| Compound | Symmetry | Case | Method | Remark | Result | measured |
|---|---|---|---|---|---|---|
| AlB2-type lutetium diboride | No. 191 | biaxially strained by -1.5% in the (0001) plane, cell otherwise fixed | LDA | - | calculated band gap E_g 0.00 eV | - |
| NiCu | P-6m2 | - | PBEsol | doubtful | DOS near E_F (about ±0.2 eV) 1.250 states/eV per atom | - |
| monoclinic RbCsGe₂Br₆ | No. 6 | - | PET-MAD-S 1.6 (machine-learned potential) | without LO-TO splitting | highest-frequency Γ mode without LO–TO splitting 227 cm^-1 | - |
| trigonal NbSi₂C₃ | No. 156 | - | MACE-MPA-0 (machine-learned potential) | - | volume per atom 11.9 A^3/atom | - |
| PtSSe | - | sheet, +1.2% biaxial strain in its plane | HSE06@PBE | doubtful | valence band maximum below the vacuum level 6.58 eV | - |
| orthorhombic Al₃Cu₂Ni | No. 42 | - | vdW-DF-C09 | - | DOS near E_F (about ±0.2 eV) 0.441 states/eV per atom | - |
| NiAs-type molybdenum mononitride | No. 194 | - | PET-MAD-S 1.6 (machine-learned potential) | - | volume per atom 10.0 A^3/atom | MoN (P63mc): volume 10.01 Å³/atom (diffraction) |
| rhombohedral Ti₂NiCoCa₆O₁₂ | No. 155 | - | LDA | - | magnetic moment per atom 0.23 μB per atom | - |
| orthorhombic BiNiO3 | Pnma | +3% biaxial strain in the (001) plane | LDA | - | calculated band gap E_g 0.00 eV | unstrained BiNiO3 (triclinic distorted perovskite, P-1): band gap 1.1 eV (powder, soft X-ray emission and absorption) |
| WTeO6 | P4/mmm | - | GW (G₀W₀@PBE) | - | calculated direct gap E_g,dir 2.701 eV | - |
| Hf3ZrSe8 | - | sheet, +1.5% uniaxial strain along a shortest lattice vector | PBE | - | electron affinity (EA) 5.01 eV | - |
| orthorhombic Al₄Co₆TiTa | No. 25 | - | r2SCAN | - | DOS near E_F (about ±0.4 eV) 0.334 states/eV per atom; spin polarisation in the vicinity of the Fermi level 58.45 %; maximum site-projected spin moment 0.909 Bohr magnetons | - |
| tetragonal TiZrSr₂O₆ | No. 87 | under 4 GPa pressure | r2SCAN+rVV10 | - | volume per atom 12.5 A^3/atom | - |
| hexagonal CoTmAs | No. 194 | - | PBE | - | cell parameter a 4.017 Å; unit cell dimension c 15.18 Å | - |
| LaLuAl2O6 | R3 | -0.5% biaxial strain in the (0001) plane | optB88-vdW | doubtful | conduction-band effective mass 1.46 m₀ | - |
| trigonal In₂NAs | No. 156 | - | PBE | - | volume per atom 22.2 A^3/atom | - |